Simulation summary

crystal & symmetry & method & result & experiment \\
\hline
Al₄SnZnO₈ & C2/m & SevenNet-l3i5 (machine-learned potential) & shear modulus (Hill average) 64.54 GPa; Young's modulus (Hill average) 171.6 GPa; Poisson's ratio (Hill average) 0.330; longitudinal speed of sound in a polycrystal 7.452 km/s; transverse speed of sound in a polycrystal 3.756 km/s; elastic Debye temperature 565.7 K & - \\
graphite (C) & P63/mmc & rev-vdW-DF2 & shear modulus (Hill average) 116.5 GPa; Young's modulus (Hill average) 281.2 GPa; elastic constant C11 1060 GPa; elastic constant C12 189.4 GPa; elastic constant C13 -4.08 GPa; elastic constant C33 42.20 GPa & shear modulus 9.7 GPa (graphite, polycrystal, 298 K, isotropic graphite, extrapolated to zero porosity), Young's modulus 1000 GPa (graphite, single crystal, whisker, tensile modulus along whisker axis), C11 1060 GPa (graphite, velocity of sound), C12 139 GPa (single crystal, 300 K), C13 15 GPa (graphite, velocity of sound), C33 36.5 GPa \\
Sc₃Hf & P-6m2 & PET-OMAD-S (machine-learned potential) & shear modulus (Hill average) 29.69 GPa; Young's modulus (Hill average) 75.90 GPa; elastic constant C11 98.17 GPa; elastic constant C12 38.43 GPa; elastic constant C13 35.87 GPa; elastic constant C33 97.23 GPa & - \\
Ge₃STe₂ & I4/mmm & PET-OMAD-S (machine-learned potential) & shear modulus (Hill average) 34.02 GPa; Young's modulus (Hill average) 84.45 GPa; elastic constant C11 94.04 GPa; elastic constant C12 58.01 GPa; elastic constant C13 6.82 GPa; elastic constant C33 158.3 GPa & - \\
NiRu₂Fe₂ & I4mm & PET-OMat-S (machine-learned potential) & shear modulus (Hill average) 62.92 GPa; Young's modulus (Hill average) 163.3 GPa; elastic constant C11 275.9 GPa; elastic constant C12 32.04 GPa; elastic constant C13 114.6 GPa; elastic constant C33 149.1 GPa & - \\
Ba2ZnB6O12 & R-3 & SevenNet-0 (machine-learned potential) & shear modulus (Hill average) 24.18 GPa; Young's modulus (Hill average) 63.60 GPa; elastic constant C11 144.7 GPa; elastic constant C12 48.61 GPa; elastic constant C13 28.04 GPa; elastic constant C33 64.85 GPa & - \\
PbMnBaSb & Imm2 & MACE-MPA-0 (machine-learned potential) & shear modulus (Hill average) 14.83 GPa; Young's modulus (Hill average) 39.07 GPa & - \\
NaCl-type LaN & - & PBE+D4 & shear modulus (Hill average) 74.03 GPa; Young's modulus (Hill average) 186.0 GPa; elastic constant C11 224.8 GPa; elastic constant C12 78.50 GPa; elastic constant C44 74.61 GPa & - \\